First-principles data

ordered Nb0.5Ta0.5SSe [P3m1] / rev-vdW-DF2 / electronic DOS in a window of about ±0.2 eV centered on the Fermi energy 0.854 states/eV per atom
K2As2SnS6 [P-3], on the lattice of Tl2As2SnS6 / PBEsol / mean nearest-neighbor separation 2.460 Å / ⟨d_NN⟩ (K site, 7-fold coordination) 3.231 Å
10H-ZnS [P63mc], +1.6% biaxial strain in the (0001) plane, other dimensions held / HSE06@PBE / calculated band gap 3.12 eV [lab value: unstrained ZnS (sphalerite, F-43m): band gap = 3.54 eV (298 K)]
ordered AlAs0.5Sb0.5 [P-4m2] / PBEsol (remark: doubtful) / total (electronic + ionic) dielectric constant 13.0
ordered InSe0.5S0.5 [Pmn2_1], -1.6% (001) biaxial strain / r2SCAN / unit cell dimension a 3.986 Å / b-axis lattice constant 4.733 Å / lattice constant c 10.90 Å / density 5.502 g/cc / mean nearest-neighbor separation 2.571 Å / shortest Se–neighbor distance in the first coordination shell 2.644 Å
AuGa2 [Fm-3m] / LDA / unit cell dimension a 6.028 Å / density 10.20 g/cc / mean nearest-neighbor separation 2.610 Å [lab value: a = 6.063 Å (fluorite)]
GaSbTe3, sheet / HSE06 / calculated band gap 0.00 eV
strontium copper tungsten oxide (Sr2CuWO6) [I4/m], +3% uniaxial deformation along [100] / AM05 / electronic DOS in a window of about ±0.2 eV centered on the Fermi energy 0.444 states/eV per atom / maximum local spin moment 0.000 Bohr magnetons [lab value: Sr2CuWO6 (I4/m): ordered moment = 0.57 μB (for Cu, at 3 K, by neutron diffraction, on a powder)]
matlockite-type SrFBr [P4/nmm], +3.6% shear strain between [001] and [110] / LDA / m_h* (harmonic average over directions) 1.105 m0 / energy difference ΔE with respect to the unstrained lattice 2.702 meV per atom / shearing stress (τ) 1.192 GPa
Ba2ZrPbO6 [Fm-3m] / PBEsol / formation energy from the elements -2.63 eV/atom
ordered RbSnCl1.5I1.5 [Pmmm] / PBEsol / mean atomic volume 39.9 Å³/atom
ordered InGa0.5Al0.5O3 [Cm] / MACE-MPA-0 (machine-learned potential) / bulk elastic modulus 101 GPa